Calculations on lithium aluminum disulfide (LiAlS2) (space group #164) with DFT (r2SCAN) yield a directionally averaged lattice thermal conductivity κ_L at 300 K of 5.760 W m-1 K-1, a κ_lat ⊥ c at 300 K of 7.258 W m-1 K-1, a lattice thermal conductivity in the c direction at 300 K of 2.763 W m-1 K-1 and an average lattice thermal conductivity of the isotopically pure crystal at 300 K of 5.822 W m-1 K-1. With DFT (r2SCAN), we obtain for CrB-type yttrium monosilicide a density of electronic states g(E) within roughly 0.2 eV on either side of the Fermi level of 0.478 states/eV per atom and a mean Fermi speed of 4.648 10⁵ m/s. Calculations on BiRhI6 (space group C2) (-0.75% uniaxial strain along [100]) with DFT-LDA yield a computed direct gap E_g,dir of 1.162 eV. With hybrid DFT (HSE06), we obtain for Cu2HgIn2Se3S2 (space group Cm) a cell volume per atom of 24.3 Å3/atom. Calculations on CdZn2Zr (space group #216) with DFT (r2SCAN) yield a density of electronic states g(E) within roughly 0.2 eV on either side of the Fermi level of 0.358 states/eV per atom, a mean Fermi speed of 5.166 10⁵ m/s, an intraband plasma frequency ω_p (isotropic average) of 4.219 eV and a product of resistivity and electron mean free path, averaged over directions of 17.25 10⁻¹⁶ Ω m². With DFT (r2SCAN), we obtain for Ba2CaO3 (space group #15) (applied [001]–[010] shear of +1.2%) a strain energy E_s of 0.231 meV atom⁻¹ and a shearing stress (τ) of 0.306 GPa. With optPBE-vdW, we obtain for AsH2O6PZr (space group #143) a cell volume per atom of 13.3 Å3/atom. With DFT (PBEsol), we obtain for F6NiSc (space group #148) (1.5 GPa) (remark: doubtful) a cell volume per atom of 11.9 Å3/atom. Calculations on MnPtNi4 (space group Cmmm) (+1.5% uniaxial strain along [100]) with WC yield a density of electronic states g(E) within roughly 0.2 eV on either side of the Fermi level of 1.100 states/eV per atom, a spin polarisation in the vicinity of the Fermi level of -38.92 % and a maximum local spin moment of 3.353 μ_B. With r2SCAN+D4, we obtain for BiSSbSeTe (space group #8) a cell volume per atom of 29.8 Å3/atom. Calculations on Rb2KNaAu4Se2S2 (space group Imm2) with DFT (r2SCAN) yield a cell volume per atom of 29.7 Å3/atom. With hybrid DFT (HSE06), we obtain for AgCu3 (space group #47) (remark: doubtful) a mean Fermi speed of 12.87 10⁵ m/s. With DD-r2SCANH, we obtain for ordered Mg0.5Cd0.25Zn0.25Se (space group #8) a computed direct gap E_g,dir of 3.240 eV. With DFT (r2SCAN), we obtain for ScSb (space group P63/mmc) (at 0.5 GPa) an a-axis lattice constant of 4.145 Å, a c-axis length of 6.935 Å, a mass per unit volume of 5.367 g/cm3, a mean nearest-neighbour distance of 2.955 Å, a shortest Sc–neighbor distance in the first coordination shell of 2.955 Å and a longest center-to-vertex distance in the Sc coordination polyhedron of 2.955 Å. With HSEsol, we obtain for CdScZr4 (space group #65) (remark: doubtful: it relaxed to a cell whose proportions differ from the given one's by over 8%) a lowest ω_opt(Γ) (< 0 if imaginary) of 83.33 1/cm. Calculations on As2In5NP2 (space group #160) with r2SCAN50 yield a cell volume per atom of 23.7 Å3/atom. With hybrid DFT (HSE06), we obtain for Ge6PbSi (space group #82) (remark: doubtful) a computed E_gap of 0.21 eV. With DFT (PBEsol), we obtain for LiTe2Y (space group #166) an enthalpy of formation of -1.32 eV/atom. Calculations on BiCaIO2 (space group #107) (with the lattice vectors of PbBiO2I) with mBJ yield a photon energy at which the absorption coefficient reaches 10 μm⁻¹ of 3.591 eV, a spectral reflectance at 589 nm of 14.46 %, an index of refraction at 589 nm of 2.227, an imaginary refractive index (589 nm) of 0.000, an index of refraction at 193 nm of 2.362 and an imaginary refractive index (193 nm) of 1.395. As measured, OSnSr3 (Pm-3m) has a density of 4.78 g/cm³ (perovskite type) and a = 5.139 Å (cubic antiperovskite, single crystal, literature diffraction value). With DFT (r2SCAN), we obtain for inverse perovskite OSnSr3 a mass per unit volume of 4.844 g/cm3, a mean nearest-neighbour distance of 2.786 Å, an a-axis lattice constant of 5.146 Å and a ⟨d_NN⟩ (Sr site, 2-fold coordination) of 2.573 Å. With hybrid DFT (HSE06), we obtain for ordered Ga0.75Al0.25P0.75Sb0.25 (space group #8) (remark: without LO-TO splitting) an ω_max(Γ) of 418 1/cm. Calculations on Co2MnSn (space group Fm-3m) with DFT (PBEsol) yield a lowest ω_opt(Γ) (< 0 if imaginary) of 208.2 1/cm. Calculations on Br3ClKPdRb (space group #6) with vdW-DF2 yield a cell volume per atom of 35.7 Å3/atom. Calculations on ordered In0.25Ga0.75SbSe (space group #8) with r2SCAN+D3(BJ) yield a hole conductivity effective mass (directional harmonic mean) of 0.671 m_e, a highest zone-center phonon frequency of the computed cell of 258.6 1/cm and an InSbSe–GaSbSe mixing energy (Pm endmembers as reference) of 6.454 meV atom⁻¹.